{"compound": "NbPt4Se8Te2", "space_group": "P3m1", "method": "r2SCAN+D3(BJ)", "volume per atom [Å³ per atom]": 22.4}
{"compound": "tetragonal CClN", "space_group": "I4mm", "system": "at p = 3 GPa", "method": "HSE06+D3", "volume per atom [Å³ per atom]": 19.0, "experimental value": "CClN (Pmmn) at ambient pressure: volume = 21.63 Å³/atom (diffraction)"}
{"compound": "Sr2FeWSe6", "space_group": "Fm-3m", "method": "DFT-r2SCAN", "volume per atom [Å³ per atom]": 25.0}
{"compound": "orthorhombic Au2GeSe3", "space_group": "Cmc2_1", "system": "(100) biaxial strain, ε = +0.75%", "method": "r2SCAN+D3(BJ)", "volume per atom [Å³ per atom]": 25.7}
{"compound": "monoclinic Ru7Co3", "space_group": "C2/m", "method": "PET-OMat-S (machine-learned potential)", "volume per atom [Å³ per atom]": 12.8}
{"compound": "trigonal MoHfSnS6", "space_group": "P3m1", "system": "at p = 4 GPa", "method": "rev-vdW-DF2", "volume per atom [Å³ per atom]": 19.4}
{"compound": "Cr2AlC MAX phase", "space_group": "P63/mmc", "method": "DFT-HSE06", "volume per atom [Å³ per atom]": 10.7}
{"compound": "monoclinic CuAg8", "space_group": "C2/m", "method": "DFT-PBEsol", "volume per atom [Å³ per atom]": 16.1}
{"compound": "trigonal Ti3SSe3Te2", "space_group": "P3m1", "method": "rev-vdW-DF2", "volume per atom [Å³ per atom]": 22.8}
{"compound": "cubic Be3MgSe4", "space_group": "P-43m", "system": "(001) biaxial strain, ε = -3%", "method": "PET-OMat-S (machine-learned potential)", "volume per atom [Å³ per atom]": 19.0}
{"compound": "trigonal InAu2Pd", "space_group": "P3m1", "system": "uniaxial [11-20] strain of -2.25%", "method": "DFT-PBEsol", "volume per atom [Å³ per atom]": 17.5}
{"compound": "hexagonal Al6Ga2Fe", "space_group": "P-62m", "method": "mBEEF", "volume per atom [Å³ per atom]": 15.5}